{"compound": "ZnIn2Te2Se2", "space_group": "C2", "method": "GGA-PBEsol", "bulk modulus [GPa]": 31}
{"compound": "C4 Ru2 Ti1 W1", "space_group": "#25", "method": "GGA-PBEsol", "enthalpy of formation [eV per atom]": 0.02}
{"compound": "LiPbIrH6", "space_group": "F-43m", "method": "GGA-PBEsol", "static k value": 54.1}
{"compound": "Br2 Cs1 I4 In2 Y1", "space_group": "#1", "system": "[001] axis strained uniaxially by +1%", "method": "LDA", "remark": "doubtful: it relaxed to a cell whose proportions differ from the given one's by over 8%", "atomic volume [Å3/atom]": 40.3}
{"compound": "TiNb2AlC2", "space_group": "P63/mmc", "method": "PET-MAD-S 1.6 (machine-learned potential)", "bulk modulus [GPa]": 186}
{"compound": "Lu1 N6 Y5", "space_group": "#12", "method": "r²SCAN", "enthalpy of formation [eV per atom]": -1.99}
{"compound": "InSbTeO6", "space_group": "P312", "method": "HSE", "remark": "doubtful: two programs disagree under PBEsol", "cell length c [angstrom]": 6.314}
{"compound": "MgScRh", "space_group": "P-62m", "method": "MACE-MPA-0 (machine-learned potential)", "remark": "without LO-TO splitting", "highest-frequency Γ mode without LO–TO splitting [cm^-1]": 324}
{"compound": "Ge4 O9 Zn1", "space_group": "#5", "method": "rigid-ion Morse (force field)", "remark": "doubtful: it relaxed to a cell whose proportions differ from the given one's by over 8%; without LO-TO splitting", "highest-frequency Γ mode without LO–TO splitting [cm^-1]": 997}
{"compound": "ScAuPb", "space_group": "F-43m", "method": "HSE", "remark": "doubtful: it includes the strain energy of another functional's geometry", "enthalpy of formation [eV per atom]": -0.65}
{"compound": "F3 Sb1", "space_group": "#40", "system": "pressurized to 1.5 GPa", "experiment": "F3 Sb1 (Ama2): a = 7.26, b = 7.46, c = 4.95 Å (single crystal, single-crystal diffraction, on the paper's own axes)", "method": "HSE06+D3", "remark": "doubtful: two programs disagree under rVV10", "a-axis lattice constant [angstrom]": 7.050, "dilatation ΔV/V [%]": -6.660}
{"compound": "Cd1 Mg1 O4 Zn2", "space_group": "#121", "method": "HSE", "calculated smallest direct gap [eV]": 2.460}
{"compound": "Ag2 Ga1 Ge1 Sr1", "space_group": "#44", "method": "r2SCAN+SOC", "density of states N(E) averaged over approximately EF ± 0.2 eV [states/eV per atom]": 0.355}
{"compound": "Ag3 Ba1 Sc2", "space_group": "#123", "method": "vdW-DF2", "density of states N(E) averaged over approximately EF ± 0.2 eV [states/eV per atom]": 0.946}
{"compound": "ZrGaCd2", "space_group": "I4/mmm", "system": "on the lattice of ZrGaTl2", "method": "HSE", "calculated electronic band gap [eV]": 0.00}
{"compound": "Al1 Ir1 Os1 Zr1", "space_group": "#216", "method": "GGA-PBEsol", "C44 [GPa]": 122.2, "Poisson's ratio (Hill)": 0.284, "longitudinal sound velocity vl (polycrystalline) [km/s]": 5.434, "polycrystalline shear wave velocity [km/s]": 2.986, "θD from the mean sound velocity [K]": 398.0}
{"compound": "Se4 W1 Zn1", "space_group": "#15", "system": "pressurized to 3 GPa", "method": "rVV10", "density of states N(E) averaged over approximately EF ± 0.4 eV [states/eV per atom]": 0.358}
{"compound": "Ge3 P4", "space_group": "#215", "system": "same cell size and shape as Si3P4", "method": "LDA", "calculated electronic band gap [eV]": 0.00}
{"compound": "C1 Ge3 Si6 Sn2", "space_group": "#5", "method": "SevenNet-0 (machine-learned potential)", "remark": "without LO-TO splitting", "highest-frequency Γ mode without LO–TO splitting [cm^-1]": 571}
{"compound": "Cs2 Se4 Sn2 Sr1", "space_group": "#12", "method": "HSE", "calculated electronic band gap [eV]": 1.22}
{"compound": "Fe1 Ni10 Pt1", "space_group": "#12", "method": "r²SCAN", "lowest optical phonon frequency at Γ (imaginary shown as negative) [cm^-1]": 113.7}
{"compound": "F1 N1 Th1", "space_group": "#166", "system": "(0001)-plane biaxial strain: +2.25%, cell clamped out of plane", "method": "HSE", "remark": "without LO-TO splitting", "highest-frequency Γ mode without LO–TO splitting [cm^-1]": 581}
{"compound": "Hf1 Pt1 Re1 Se6", "space_group": "#156", "method": "GGA-PBEsol", "net magnetization [μ_B/atom]": 0.10}
{"compound": "Al1 Mo2 O8 Tl1", "space_group": "#164", "method": "r²SCAN", "remark": "doubtful: two programs disagree under PBEsol", "Δn (ne − no)": -0.057}
{"compound": "KBrF2", "space_group": "P63/mmc", "method": "r²SCAN", "atomic volume [Å3/atom]": 23.9}
{"compound": "K1 N2 P1", "space_group": "#227", "method": "HSE", "calculated density [g/cm^3]": 3.215, "average nearest-neighbor distance [angstrom]": 1.969, "a-axis lattice constant [angstrom]": 7.400, "mean bond length between the K site and its 20 nearest neighbours [angstrom]": 3.123}
{"compound": "cubic perovskite KTaO3", "system": "[110] axis strained uniaxially by +1%", "experiment": "KTaO3 (Pm-3m): band gap = 3.5 eV (n-type)", "method": "ωB97X", "calculated electronic band gap [eV]": 8.47}
{"compound": "tetragonal zircon BiVO4", "system": "+0.75% (001) biaxial strain", "method": "GGA-PBEsol", "lowest optical phonon frequency at Γ (imaginary shown as negative) [cm^-1]": 70.19}
{"compound": "calcite-type ZnCO3", "method": "PBE0", "calculated electronic band gap [eV]": 6.59}
{"compound": "Cd1 Hg2 In3 Sb3 Te3", "space_group": "#8", "method": "MACE-MPA-0 (machine-learned potential)", "lowest optical phonon frequency at Γ (imaginary shown as negative) [cm^-1]": 25.14}
{"compound": "Cd1 Se4 Sn3", "space_group": "#123", "method": "GGA-PBEsol", "bulk modulus [GPa]": 58}
{"compound": "B31 NiSi", "system": "[100] axis strained uniaxially by +2%", "experiment": "NiSi (Pnma): highest zone-centre phonon = 398 cm⁻¹ (film, Raman scattering at room temperature)", "method": "SevenNet-l3i5 (machine-learned potential)", "remark": "without LO-TO splitting", "highest-frequency Γ mode without LO–TO splitting [cm^-1]": 356}